First-principles data

crystal, symmetry, case, method, remark, result, measured
NbMo7, "P4/mmm, no. 123", -, MACE-MPA-0 (machine-learned potential), -, E_f -0.05 eV atom⁻¹, -
InB3P2Sb2, "Cmm2, no. 35", -, DFT (PBEsol), -, calculated electronic band gap 0.00 eV, -
Mo2ZnC, "R-3m, no. 166", -, SevenNet-0 (machine-learned potential), -, E_f -0.09 eV atom⁻¹, -
Hf3Zr2C4N, R3m, -, AM05, -, calculated electronic band gap 0.00 eV, -
PrScSb, "I4/mmm, no. 139", -, LDA (VWN), -, total magnetic moment per atom 1.11 μB per atom, -
FeMnCo2Ni8, "P-31m, no. 162", -, MACE-MPA-0 (machine-learned potential), -, V/N 11.2 Å³/atom, -
PbZnSeTe, "P3m1, no. 156", -, PET-OMAD-S (machine-learned potential), -, lowest Γ-point phonon frequency excluding acoustic modes (imaginary reported as negative) 20.48 cm⁻¹, -
PbGe2Si5, Pmm2, -1.2% uniaxial strain along [001], r2SCAN meta-GGA, -, longest Pb bond length in the first coordination shell 2.599 Å; average lateral strain 0.329 %, -
Zr3PtPdNiAl3, P-62m, -, MACE-MPA-0 (machine-learned potential), -, transverse acoustic velocity vT in polycrystalline form 2.362 km s⁻¹; Debye temperature from elastic constants 305.9 K, -
IrCo2Cu2Al, "Imm2, no. 44", -, DFT (PBEsol), without LO-TO splitting, highest-frequency Γ mode without LO–TO splitting 357 cm⁻¹, -
La2MnCo3P4, "P-4m2, no. 115", at the lattice parameters of La2MnIr3P4, HISS, -, DOS near EF (about ±0.2 eV) 0.199 states/eV per atom; spin polarization near EF -18.54 %; maximum spin magnetic moment on a single atom 4.388 μB, -
Mg2ZnCdO4, P1, Cm order, rev-vdW-DF2, doubtful: it includes the strain energy of another functional's geometry, energy difference ΔE with respect to the C2/m ordered configuration 3.828 meV per atom, -
KIn2TiCl6, "R3, no. 146", -1% strain applied along the [1-100] axis, PET-OMat-S (machine-learned potential), -, V/N 31.4 Å³/atom, -
PtSSe, "P3m1, no. 156", +1% strain applied along the [11-20] axis, rev-vdW-DF2, -, V/N 19.3 Å³/atom, -
γ-titanium aluminide, "P4/mmm, no. 123", -, HSE06 hybrid DFT, -, E_f -0.46 eV atom⁻¹, formation enthalpy = -72.7 kJ/mol
LaCu2BiO2S2, Cmm2, -, r2SCAN meta-GGA, -, crystal density 7.179 g/cm3; average nearest-neighbor distance 2.340 Å; cell parameter a 5.544 Å; lattice parameter b 16.60 Å; cell length c 8.610 Å; avg. NN distance at the S site (4 neighbors) 2.397 Å, -
delta-AuSn, P63/mmc, -0.75% uniaxial strain along [0001], LAK, -, DOS near EF (about ±0.2 eV) 0.325 states/eV per atom; mean carrier speed at the Fermi energy 12.05 10⁵ m/s; strain energy 0.293 meV per atom; stress along the uniaxial loading direction (positive for tension) -0.657 GPa, -
Rh2CoIn, "I4/mmm, no. 139", -, SevenNet-l3i5 (machine-learned potential), doubtful: it relaxed to a cell whose proportions differ from the given one's by over 8%, C44 71.69 GPa; polycrystalline Poisson's ratio ν (Hill average) 0.420; vL (polycrystal) 4.232 km s⁻¹; transverse acoustic velocity vT in polycrystalline form 1.569 km s⁻¹; Debye temperature from elastic constants 215.2 K, -
PdCuSn4, "P4/mmm, no. 123", -0.75% strain applied along the [001] axis, HSE06 hybrid DFT, -, V/N 22.5 Å³/atom, -
RbCaVI2Cl4, "C2, no. 5", nonmagnetic calculation, mBEEF, doubtful: it includes the strain energy of another functional's geometry, ΔE with respect to the FM-initialized state 1856 meV per V atom, -
Cs2MgSnSe4, "I-42m, no. 121", at the lattice parameters of Cs2MgSnTe4, r2SCAN-L, -, calculated electronic band gap 1.86 eV, -
Cr2TiTaN4, "Cm, no. 8", -, DFT (PBEsol), -, DOS near EF (about ±0.4 eV) 0.408 states/eV per atom, -
fluorine (F), "Cmce, no. 64", -, HSE06+D3, -, calculated minimum direct band gap 6.444 eV, -
PdTaF6, "Fm-3m, no. 225", -, SOGGA, -, arithmetic mean of the Voigt and Reuss shear moduli 1.29 GPa; E_Hill 3.81 GPa; C11 40.30 GPa; C12 38.26 GPa; C44 1.50 GPa; polycrystalline Poisson's ratio ν (Hill average) 0.484, -